1. HgGeSe in P3m1, (11-20) surface, 5.9 Å film: GGA-PBEsol ionization potential 4.34 eV
2. Ga<sub>2</sub>SiO<sub>5</sub> in Cmcm, orthorhombic: r2SCAN+D4 mean electron effective mass 0.35 electron masses
3. Na<sub>3</sub>TeH in P6<sub>3</sub>/mmc, hexagonal: PBEsol+D3(BJ) theoretical widest gap near the Fermi level 2.501 eV, theoretical gap between filled and empty levels 2.501 eV
4. monoclinic fergusonite LuNbO<sub>4</sub>, selenium incorporated on the oxygen sublattice (Se<sub>O</sub>) (3-fold site), 1 of 16 replaced: HSE theoretical widest gap near the Fermi level 3.413 eV, theoretical gap between filled and empty levels 3.413 eV
5. orthorhombic SrCuO<sub>2</sub>, rubidium incorporated on the strontium sublattice (Rb<sub>Sr</sub>), 1 of 8 replaced: HSE density of states within about 0.4 eV of the Fermi level 0.115 states/eV per atom
6. MgPd<sub>3</sub>P (010) surface in P2<sub>1</sub>/m, monoclinic, slab thickness = 7.8 Å: r2SCAN+rVV10 surface energy 1.34 J/m²
7. Hg7SeTe6 in Cm, neutral Te vacancy (site 1 of 6), 42-atom cell: HSE theoretical gap between filled and empty levels 0.039 eV
8. Nb<sub>3</sub>WS<sub>8</sub> in Cm, monoclinic, vanadium incorporated on the niobium sublattice (site 2 of 3), 1 of 9 replaced: rVV10 density of states within about 0.4 eV of the Fermi level 0.480 states/eV per atom, spin polarisation near the Fermi level -9.58 %, largest spin moment on one atom 1.130 μB
9. SrZn in Pnma, orthorhombic, neutral carbon interstitial (C<sub>i</sub>), calculated in a cell of 32 atoms: r2SCAN+rVV10 density of states within about 0.4 eV of the Fermi level 0.744 states/eV per atom
10. α-cristobalite SiO2 in P41212, Fe substituting for Si, 6.25% Fe: r²SCAN lattice constant a 4.972 Å, lattice constant c 6.996 Å, mean distance from the doped site to its 4 nearest neighbours 1.769 Å, change in volume per atom 0.492 %
11. 2H-WSe2 in P63/mmc, Mg substituting for W, 1 in 8: LDA (remark: doubtful: the moment doesn't fit the electron count, so bands are partly filled on this k-mesh) net spin moment of the cell 0.664 μB, largest spin moment on one atom 0.063 μB
12. Pb₆SSeTe₄ in P1, neutral point defect Sᵢ, 36-site supercell: HSE theoretical widest gap near the Fermi level 0.808 eV, theoretical gap between filled and empty levels 0.808 eV
13. Y<sub>4</sub>AlS<sub>3</sub> in Cmmm, orthorhombic, indium incorporated on the aluminum sublattice (In<sub>Al</sub>), 1 of 4 replaced: LDA density of states within about 0.4 eV of the Fermi level 0.386 states/eV per atom
14. Fe3As in P63/mmc: HSE03 net magnetic moment 2.18 μB per atom
15. Co3PtPd2 in C2/m, (100) surface, 16.4 Å film: GGA-PBEsol net magnetic moment 1.09 μB per atom
16. Sc3PtNi2 in P4/mmm, (101) surface, 12.0 Å film: r²SCAN density of states within about 0.2 eV of the Fermi level 0.656 states/eV per atom
17. V13Cr3 in Amm2, neutral H interstitial, 32-atom cell, Cr-rich: r2SCAN+rVV10 formation energy -0.49 eV
18. TiTaNbIr in F-43m, cubic, neutral niobium antisite on the tantalum site (Nb<sub>Ta</sub>), 32-atom cell, chemical potentials of the pure elements: LDA (remark: doubtful: it includes the strain energy of another functional's geometry) formation energy 0.13 eV
19. InAuCuBi (11-20) surface in P3m1, trigonal, slab thickness = 8.7 Å: rev-vdW-DF2 density of states within about 0.2 eV of the Fermi level 0.546 states/eV per atom
20. Mg2Pd9Au in P4/mmm, neutral Au-on-Mg antisite, 24-atom cell, from the pure elements: MACE-MPA-0 (machine-learned potential) formation energy 1.61 eV
21. LaZnAsN (11-20) surface in P6<sub>3</sub>mc, hexagonal, slab thickness = 4.0 Å: GGA-PBEsol work function 4.00 eV
22. Hf2ZrCoCu2Al3 in Amm2, (010) surface, 22.3 Å film: r²SCAN surface energy 2.15 J/m²
23. fergusonite LaNbO<sub>4</sub> in C2/c, monoclinic, potassium incorporated on the lanthanum sublattice (K<sub>La</sub>), 1 of 4 replaced: r²SCAN theoretical widest gap near the Fermi level 2.777 eV, theoretical gap between filled and empty levels 0.000 eV [expt.: undoped LaNbO4 (monoclinic fergusonite, C2/c): band gap 4.35 eV (powder, UV-vis diffuse reflectance)]
24. LiO2Cl in P42/ncm: GW (G0W0@PBEsol) theoretical smallest direct gap 5.867 eV
25. Zn<sub>2</sub>VO<sub>4</sub> (100) surface in C2/m, monoclinic, slab thickness = 10.2 Å: GGA-PBEsol largest spin moment on one atom 0.841 μB
26. Ca<sub>2</sub>Zn<sub>3</sub>In (010) surface in Cm, monoclinic, slab thickness = 9.1 Å: MACE-MPA-0 (machine-learned potential) surface energy 0.77 J/m²
27. Mg<sub>2</sub>Ga<sub>2</sub>S<sub>2</sub>Se<sub>3</sub>, chlorine incorporated on the sulfur sublattice (Cl<sub>S</sub>) in a sheet, with 25% chlorine: LDA (remark: doubtful: the k-mesh, or the interpolation on it, may be too coarse) theoretical widest gap near the Fermi level 0.777 eV
28. σ-Ni<sub>2</sub>P<sub>2</sub>O<sub>7</sub> (010) surface in P2<sub>1</sub>/c, monoclinic, slab thickness = 4.9 Å: GGA-PBEsol (remark: not the ground state) net magnetic moment 0.36 μB per atom
29. In2B2PAs3 in Cm, (010) surface, 3.7 Å film: HSE electron affinity 3.81 eV
30. MoInO4 in Cmmm, (010) surface, 6.8 Å film: HSE largest spin moment on one atom 0.619 μB
31. La<sub>2</sub>AlSi, (110) surface slab, thickness ≈ 10 Å, indices referred to the ordered cell, Y substituted for the outermost La: HSE work function 3.08 eV
32. In3AlAs4 in R3m, neutral As vacancy (site 6 of 8), 48-atom cell, from the pure elements: SevenNet-0 (machine-learned potential) formation energy 1.43 eV